Computed values

trigonal VNbCB (space group P3m1, #156) by PET-MAD-S 1.6 (machine-learned potential) → lowest zone-center optical phonon frequency (negative if imaginary) 245.3 1/cm
rutile-type IrO₂ by DFT (PBEsol) → C33 666.9 GPa, C44 110.5 GPa, Poisson's ratio (Hill) 0.347
rhombohedral Ni₃Hf₂S₂ (space group R-3m, #166) by PET-OMat-S (machine-learned potential) → lowest zone-center optical phonon frequency (negative if imaginary) -44.87 1/cm
cubic ScSe (space group Fm-3m, #225), at the lattice parameters of ScS by DFT (PBEsol) → average DOS within approximately ±0.2 eV of the Fermi level 0.474 states/eV per atom, Fermi-surface average of v_F 7.853 10⁵ m/s, direction-averaged ω_p 6.818 eV, mean ρ_0 × λ over crystal directions 8.712 10⁻¹⁶ Ω m²
AlB2-type NbB₂ (space group P6/mmm, #191) by PET-OMAD-S (machine-learned potential) → atomic volume 9.1 A^3/atom
TiSiC2 (space group P3m1) by DFT (PBEsol) → formation enthalpy -0.11 eV/atom
trigonal BeZnS₂ (space group P3m1, #156), under uniaxial strain of +3% in the [0001] direction by WC (remark: doubtful) → average electron effective mass 0.24 m₀
cubic ordered KI₀.₇₅Cl₀.₂₅ (space group Pm-3m, #221) by DFT (PBE) → polycrystalline transverse sound velocity 1.503 km/s, Θ_D (elastic) 141.8 K
rhombohedral ordered Sc₀.₅In₀.₅N (space group R-3m, #166), under +5.4% shear between [0001] and [1-100] by r2SCAN meta-GGA (remark: doubtful) → direction-averaged hole mass m_h (harmonic mean) 0.425 m₀
PdTe2 (space group P-3m1), -0.8% biaxial strain in the (0001) plane by DFT (PBEsol) → average DOS within approximately ±0.2 eV of the Fermi level 0.461 states/eV per atom, Fermi-surface average of v_F 7.190 10⁵ m/s, direction-averaged ω_p 5.776 eV, basal-plane Drude plasma energy ħω_p 5.926 eV, c-axis unscreened plasma energy 5.462 eV, mean ρ_0 × λ over crystal directions 12.76 10⁻¹⁶ Ω m² [experiment: PdTe2 (P-3m1): plasma energy 4.5 eV (roughly, in the basal plane, at a low temperature, from the optical conductivity's spectral weight, on a single crystal); unstrained PdTe2 (P-3m1): plasma energy 4.5 eV (in the basal plane, 10 K, infrared reflectivity)]
BN (space group F-43m), +3% biaxial strain in the (001) plane by GFN1-xTB (tight binding) → strain energy E_s 26.38 meV per atom, mean in-plane stress σ_∥ (positive = tensile) 22.93 GPa
fcc Cu, under 1.5 GPa pressure by r2SCAN meta-GGA → electron-phonon coupling strength λ 0.123, electronic MFP λ_e (T = 300 K) 40.66 nm [experiment: Cu (Fm-3m) at ambient pressure: electron–phonon coupling constant 0.13 (tunnelling)]
tetragonal BaCu₂S₂ (space group I4/mmm, #139) by r2SCAN+rVV10 (remark: doubtful) → direction-averaged hole mass m_h (harmonic mean) 0.480 m₀
trigonal Pd₂AuAgSn (space group P3m1, #156) by PET-MAD-S 1.6 (machine-learned potential) → atomic volume 19.0 A^3/atom
tetragonal BeSTe₄ (space group I-4, #82) by DFT (PBEsol) → atomic volume 26.8 A^3/atom
alpha-Li₂O, -3% (001) biaxial strain by DFT (PBEsol) (remark: without LO-TO splitting) → top zone-centre optical mode 588 1/cm [experiment: unstrained Li2O (antifluorite, Fm-3m): highest zone-centre phonon 520 cm⁻¹ (powder, Raman spectroscopy)]